Calculated properties

HSE run on NiV₂F₁₂ (space group P-1), two-dimensional (2D) nanosheet, thickness of 2 layers finished: largest atomic spin magnetic moment = 1.794 Bohr magnetons
HSE run on ordered Mg₁.₅Cd₀.₅SnO₄ (space group C2/m), Nb atom occupying a Sn lattice site (Nb_Sn), 1/4 substitution (remark: doubtful: differences from other cells or methods may come from unequal k-meshes, smearings or other settings) finished: largest atomic spin magnetic moment = 0.551 Bohr magnetons
BEEF-vdW run on MoPt₁₅N₃₂ (space group R-3) (remark: doubtful: the moment doesn't fit the electron count, so bands are partly filled on this k-mesh) finished: largest atomic spin magnetic moment = 2.060 Bohr magnetons
mBJ run on NiTeO₄ (space group P-1) finished: largest atomic spin magnetic moment = 1.798 Bohr magnetons
r²SCAN run on CsVMo₂O₈ (space group P-3), Nb atom occupying a Mo lattice site (Nb_Mo), 1/6 substitution (remark: doubtful: the result may have an error that comes from the set-up or the analysis) finished: largest atomic spin magnetic moment = 1.248 Bohr magnetons
MS0 run on MgCoF5 (space group C2/c) (remark: not the ground state) finished: largest atomic spin magnetic moment = 3.257 Bohr magnetons
PBEsol+SOC run on BaPbFeNbO₆ (space group F-43m) finished: largest atomic spin magnetic moment = 3.938 Bohr magnetons, highest atom-resolved orbital moment mL in absolute value = 0.024 Bohr magnetons
TASK run on Mg₃VO₄ (space group Cmmm) finished: largest atomic spin magnetic moment = 2.671 Bohr magnetons
HISS run on RhCo₃N (space group Pm-3m) finished: largest atomic spin magnetic moment = 2.136 Bohr magnetons
BEEF-vdW run on CaC₂N₂S₂ (space group C2/c), Y atom occupying a Ca lattice site (Y_Ca), doped with 25% yttrium finished: largest atomic spin magnetic moment = 0.318 Bohr magnetons
GGA-PBEsol run on SrCuNiF₆ (space group C2), (100) face, 5.4 Å thick film finished: largest atomic spin magnetic moment = 1.641 Bohr magnetons
HSEsol run on Pb₂HfRuO₆ (space group I4/m), (100) face, 11.3 Å thick film finished: largest atomic spin magnetic moment = 1.300 Bohr magnetons
r²SCAN run on ZnN₂H₄Te (space group P2₁), neutral H vacancy (V_H) (site 1 of 4), 32-atom supercell (remark: doubtful: the result may have an error that comes from the set-up or the analysis) finished: largest atomic spin magnetic moment = 0.233 Bohr magnetons
r2SCAN+rVV10 run on LuFeO₃ orthoferrite, (100) face, 11.0 Å thick film finished: largest atomic spin magnetic moment = 4.053 Bohr magnetons
PBEsol+SOC run on Ba₂UCu₂Se₅ (space group C2/m) (remark: doubtful: the moment doesn't fit the electron count, so bands are partly filled on this k-mesh) finished: largest atomic spin magnetic moment = 1.678 Bohr magnetons, highest atom-resolved orbital moment mL in absolute value = 2.339 Bohr magnetons
DFT-LDA run on defect chalcopyrite CoGa₂S₄ finished: largest atomic spin magnetic moment = 2.087 Bohr magnetons
AM05 run on Li₃IrO₄ (space group P-1) finished: largest atomic spin magnetic moment = 0.972 Bohr magnetons
r²SCAN run on NiF3 (space group R-3), (11-20) surface, 4.8 Å film finished: largest atomic spin magnetic moment = 0.906 Bohr magnetons
GAM run on Sc₂CF₂, neutral F vacancy (V_F) in a sheet, 35-atom supercell finished: largest atomic spin magnetic moment = 0.086 Bohr magnetons
AK13 run on orthorhombic perovskite ScCrO₃ (remark: not the ground state) finished: largest atomic spin magnetic moment = 2.902 Bohr magnetons; vs measured: ordered moment 2.7 μB (for Cr, 1.5 K, neutron powder diffraction)
r²SCAN run on RbMgMnCl₆ (space group C2), (100) face, 9.8 Å thick film finished: largest atomic spin magnetic moment = 3.760 Bohr magnetons
HSE06+D3(BJ) run on WMo₂VS₈ (space group P3m1) finished: largest atomic spin magnetic moment = 1.091 Bohr magnetons
r2SCAN+rVV10 run on orthorhombic YNiO₃ perovskite, (001) face, 7.7 Å thick film finished: largest atomic spin magnetic moment = 1.024 Bohr magnetons
r²SCAN run on CsNpCuS3 (space group Cmcm) finished: largest atomic spin magnetic moment = 3.167 Bohr magnetons